Simulation summary

DD-r2SCANH+SOC run on CuS6SeSnY3 [P63, No. 173], long dopant–dopant distance finished: calculated largest Eg near the Fermi energy = 2.803 eV, calculated energy gap between occupied and unoccupied states = 2.803 eV
r²SCAN run on ZrS2 [C2/m], Se substituting for S (site 2 of 3), 8.33% Se finished: calculated largest Eg near the Fermi energy = 1.236 eV, calculated energy gap between occupied and unoccupied states = 1.236 eV; vs lab value: ZrS2 (P-3m1): band gap 1.68 eV (n-type)
PBEsol+D3(BJ) run on Cd2S3Zn [Cm, No. 8], neutral sulfur vacancy defect (v_{S}) (site 3 of 6), 36-atom supercell finished: calculated largest Eg near the Fermi energy = 1.346 eV, calculated energy gap between occupied and unoccupied states = 1.346 eV
HSE run on Mg2OS [Pmmn, No. 59], neutral hydrogen at an interstitial site (H_{i}), 32-atom supercell finished: calculated largest Eg near the Fermi energy = 4.045 eV, calculated energy gap between occupied and unoccupied states = 0.000 eV
HSE run on ordered Cd0.75Hg0.25Se0.5Te0.5 [Pm, No. 6], selenium-site phosphorus (P_{Se}) (next to 3 Cd and 1 Hg), 1-in-8 replacement finished: calculated largest Eg near the Fermi energy = 0.597 eV, calculated energy gap between occupied and unoccupied states = 0.000 eV
HSE run on trirutile nickel tantalate, nickel-site silver (Ag_{Ni}), 1-in-4 replacement (remark: doubtful: the moment doesn't fit the electron count, so bands are partly filled on this k-mesh) finished: calculated largest Eg near the Fermi energy = 2.801 eV, calculated energy gap between occupied and unoccupied states = 0.000 eV, net spin magnetization integrated over the cell = 6 μB, maximum local spin moment = 1.765 μB
HSE06+SOC run on ClCs2ORb [Cmcm, No. 63], oxygen-site phosphorus (P_{O}), 1-in-6 replacement finished: calculated largest Eg near the Fermi energy = 1.430 eV, calculated energy gap between occupied and unoccupied states = 1.430 eV, net spin magnetization integrated over the cell = 1 μB, maximum local spin moment = 0.330 μB, maximum absolute site-resolved orbital moment m_orb = 0.012 μB
HSE run on CaAg2O4 [I41/a], Pd substituting for Ag, 1 in 8 finished: calculated largest Eg near the Fermi energy = 1.750 eV, calculated energy gap between occupied and unoccupied states = 1.750 eV, net spin magnetization integrated over the cell = 1 μB, maximum local spin moment = 0.495 μB
GGA-PBEsol run on O12Pb3SrTi4 [Amm2, No. 38], lead-site indium (In_{Pb}) (site 1 of 3), 1-in-6 replacement (remark: doubtful: it relaxed to a cell whose proportions differ from the given one's by over 8%) finished: calculated largest Eg near the Fermi energy = 1.006 eV, calculated energy gap between occupied and unoccupied states = 0.022 eV
SOGGA run on Ti5Pt3Ni2Ge5 [C2], P substituting for Ge (site 1 of 3), 1 in 10 finished: calculated largest Eg near the Fermi energy = 0.657 eV, calculated energy gap between occupied and unoccupied states = 0.000 eV
r²SCAN run on Pb6SnS7 [Immm] finished: calculated largest Eg near the Fermi energy = 0.416 eV, calculated energy gap between occupied and unoccupied states = 0.416 eV
r²SCAN run on BaIO6Rh [P312, No. 149], neutral helium at an interstitial site (He_{i}), 27-atom supercell finished: calculated largest Eg near the Fermi energy = 2.083 eV, calculated energy gap between occupied and unoccupied states = 2.083 eV
r²SCAN run on BaSiO3 (barium metasilicate) [P212121, No. 19], silicon-site chromium (Cr_{Si}), 1-in-8 replacement finished: calculated largest Eg near the Fermi energy = 1.961 eV, calculated energy gap between occupied and unoccupied states = 1.961 eV
HSE run on N2Sc4Se3 [C2/m, No. 12], neutral scandium vacancy defect (v_{Sc}) (11-fold site), 27-atom supercell (remark: doubtful: the moment doesn't fit the electron count, so bands are partly filled on this k-mesh) finished: calculated largest Eg near the Fermi energy = 0.929 eV, calculated energy gap between occupied and unoccupied states = 0.000 eV, net spin magnetization integrated over the cell = 1.25 μB, maximum local spin moment = 0.542 μB
r²SCAN run on ordered Ge0.3Si0.7 [I-4m2, No. 119] finished: calculated largest Eg near the Fermi energy = 0.598 eV, calculated energy gap between occupied and unoccupied states = 0.598 eV; vs lab value: Ge0.3Si0.7 (alloy, amorphous): optical gap 1.5 eV (film, hydrogenated amorphous alloy)
HISS run on rutile germanium dioxide [P42/mnm, No. 136], germanium-site selenium (Se_{Ge}), 25% Se-doped finished: calculated largest Eg near the Fermi energy = 3.436 eV, calculated energy gap between occupied and unoccupied states = 3.436 eV; vs lab value: undoped GeO2 (rutile, P42/mnm): band gap 4.68 eV (10 K, optical absorption)
HSE run on KMo2O2Cl7 [C2/c], F substituting for Cl (site 4 of 4), 1 in 14 finished: calculated largest Eg near the Fermi energy = 2.686 eV, calculated energy gap between occupied and unoccupied states = 2.686 eV, net spin magnetization integrated over the cell = 4 μB, maximum local spin moment = 0.478 μB
r²SCAN run on Pb7Se2Te5 [P-1, No. 2] finished: calculated largest Eg near the Fermi energy = 0.953 eV, calculated energy gap between occupied and unoccupied states = 0.953 eV
r2SCAN+D3(BJ) run on trigonal lithium niobate, niobium-site lanthanum (La_{Nb}), 1-in-8 replacement (remark: doubtful) finished: calculated largest Eg near the Fermi energy = 2.302 eV; vs lab value: undoped LiNbO3 (R3c): band gap 3.97 eV (optical absorption edge)
evGW0@r2SCAN run on Al2Ga5N7 [Imm2, No. 44], nitrogen-site arsenic (As_{N}) (site 4 of 4), 7.14% As-doped finished: calculated largest Eg near the Fermi energy = 2.209 eV, calculated energy gap between occupied and unoccupied states = 2.209 eV
r²SCAN run on GaGe2Na5 [P21/m, No. 11], gallium-site lead (Pb_{Ga}), 1-in-4 replacement finished: calculated largest Eg near the Fermi energy = 0.296 eV, calculated energy gap between occupied and unoccupied states = 0.000 eV
HSE run on Cd4Pb3S5Se2 [P1, No. 1], lead-site tin (Sn_{Pb}) (site 3 of 3), 1-in-6 replacement finished: calculated largest Eg near the Fermi energy = 1.276 eV, calculated energy gap between occupied and unoccupied states = 1.276 eV
HSE run on AlBiMg2O6 [R3, No. 146], neutral oxygen vacancy defect (v_{O}) (site 2 of 2), 40-atom supercell (remark: doubtful) finished: calculated largest Eg near the Fermi energy = 2.110 eV
DD-RSH-CAM run on ordered In0.125Ga0.625Al0.25N [C222, No. 21], nitrogen-site phosphorus (P_{N}) (next to 1 Al, 2 Ga and 1 In), 1-in-16 replacement finished: calculated largest Eg near the Fermi energy = 2.672 eV, calculated energy gap between occupied and unoccupied states = 2.672 eV